First-principles data

crystal  symmetry  system  measured  method  result
InVF4  C2/c  -  -  r2SCAN+U  highest lattice vibrational frequency 619 1/cm; highest LO phonon frequency at Γ 610 1/cm; phonon band center 246 1/cm; equivalent Debye temperature for the first phonon frequency moment 473 K; largest gap in the vibrational density of states (VDOS) 12 1/cm; E_ZPE 45.8 meV/atom
tetragonal ZnBeSi2N4  I-4, No. 82  at 300 K  -  r2SCAN meta-GGA  frequency at 50% cumulative lattice thermal conductivity 100 1/cm; frequency at 90% cumulative lattice thermal conductivity 319 1/cm
sudovikovite (platinum diselenide)  -  at 300 K  thermal conductivity = 38.9 W/(m K) (in the basal plane, 42 nm thick flake, from Eg mode, optothermal Raman), thermal conductivity = 4.6 W/(m K) (give or take 0.7, along c, at room temperature, by frequency-domain thermoreflectance, on a bulk crystal)  r2SCAN+rVV10  a-axis lattice thermal conductivity 54 W/m-K; κL along b 54 W/m-K; κL along c 3.0 W/m-K
tetragonal BiMgO2F  P4mm, No. 99  -  -  r2SCAN meta-GGA  largest ωLO among the polar modes 617 1/cm